Simulation summary

Crystal & Space group & Case & Theory & Remark & Work function [eV] & measured \\
\hline
orthorhombic Sc2Pt3Si2(010) & Pbam & 4.3 Å thin film & r²SCAN & - & 3.83 & - \\
orthorhombic TiVSi4(110) & F222 & 8.1 Å thin film & PBE & - & 4.13 & - \\
marcasite-type FeP2 & Pnnm & (010) surface, 14.0 Å film & LDA & doubtful & 5.41 & - \\
tetragonal NbP(110) & I41md & 5.9 Å thin film & rSCAN & - & 3.87 & - \\
corundum-type Ti2O3 & R-3c & (0001) surface, 9.3 Å film & PBEsol & - & 3.20 & Ti2O3 (R-3c): work function 3.9 eV (single crystal, (10-12) face, UHV cleaved) \\
RuIr & - & slab cut parallel to the (110) plane, approximately 8 Å thick, {100} in cubic notation, with silver replacing the outermost iridium & LDA & - & 5.23 & - \\
Ni & Fm-3m & (111) surface, 8.1 Å film & PBE & - & 5.07 & work function 5.35 eV (fcc, (111) face) \\
Hf2Ti2CN & Cmmm & (010) surface, 15.3 Å film & PBE & - & 3.49 & - \\
ScS & - & (001) film, about 8 Å thick, with Y for the outermost Sc & PBE & - & 2.72 & - \\
PtNi3 & - & (111) film, about 8 Å thick & PBE & - & 5.17 & - \\
rock-salt ZrC(001) & - & 7.0 Å thin film & PBE & - & 3.80 & ZrC (Fm-3m): work function 3.8 eV \\
Bi2Sb2SeTe5 & - & neutral vacant Te site (Va_Te) (site 3 of 5) in a sheet, periodic cell with 20 atoms & PBEsol & doubtful & 4.62 & - \\
hcp Ru(11-20) & P63/mmc & 5.4 Å thin film & PBE & - & 4.52 & Ru (hcp, P63/mmc): work function 4.71 eV (298 K) \\
Ni3In2Bi2 & C2/m & (001) surface, 15.4 Å film & PBEsol & - & 4.25 & - \\
rutile-type WO2(001) & - & 9.3 Å thin film & PBE & - & 3.27 & WO2 (P21/c): work function 4.95 eV \\
beta-Sn(101) & - & 5.7 Å thin film & LDA & - & 4.17 & Sn (I41/amd): work function 4.35 eV \\